LDA run on YScAlInN4 (Pmm2) finished: m_h* (harmonic average over directions) = 0.580 mₑ
GGA-PBE run on Al2NP (No. 160), (11-20)-oriented surface, thickness t = 6.9 Å finished: nearest-neighbor distance averaged over all atoms = 1.979 Å, distance between the top and bottom atomic planes of the slab = 6.341 Å, shortest interatomic contact = 1.827 Å
PBEsol+D3(BJ) run on pyrargyrite Ag3SbS3 (No. 161), neutral silver on the antimony site, supercell size: 28 atoms, reference: pure elements (remark: doubtful: it includes the strain energy of another functional's geometry) finished: energy of formation = 1.92 eV
r²SCAN run on intermetallic AgCu (No. 166), (11-20)-oriented surface, thickness t = 6.9 Å finished: WF = 4.17 eV
LDA run on trigonal Se (P3221), Sb substituting for Se, under +1.6% of biaxial strain in the (0001) plane, 5.56% Sb finished: theoretical HOMO-LUMO energy gap ΔE_HL = 0.000 eV
GGA-PBEsol run on TiSiC2 (No. 115) finished: mass per unit volume = 3.568 g/cm^3, nearest-neighbor distance averaged over all atoms = 1.937 Å, average bond length from Si to its 4 closest atoms = 1.910 Å, average bond length from Ti to its 4 closest atoms = 2.018 Å
optB86b-vdW run on PdCuSi4 (palladium copper silicide) (No. 166) finished: electronic density of states near the Fermi level (within about 0.4 eV) = 0.314 states/eV per atom
HSE06@PBE run on orthorhombic ZnGeN2 (No. 33) finished: theoretical E_g (direct) = 3.260 eV; vs measured: band gap = 3.3 eV (approximate value)
MACE-MPA-0+D3(BJ) (machine-learned potential) run on Ag3CuI4 (silver copper iodide) (No. 215), neutral copper-site vacancy, supercell size: 32 atoms, reference: pure elements finished: energy of formation = -0.17 eV
revPBE run on Co2CuAuIn3Al3 (No. 6) finished: volume per atom = 18.0 Å³/atom
r²SCAN run on MgCr2O4 (magnesium chromium oxide) (No. 141) finished: unit cell dimension a = 5.925 Å, lattice parameter c = 8.258 Å; vs measured: a = 5.894, c = 8.315 Å (5.7 K, synchrotron X-ray powder diffraction)
HSE06@PBE run on Cd5Se2Te3 (No. 8), neutral tellurium-site vacancy (site 2 of 3), calculated in a cell of 30 atoms finished: theoretical widest gap in the density of states around E_F = 1.525 eV, theoretical HOMO-LUMO energy gap ΔE_HL = 1.525 eV; vs measured: undoped CdSe0.4Te0.6 (alloy): band gap = 1.32 eV (minimum of gap versus composition)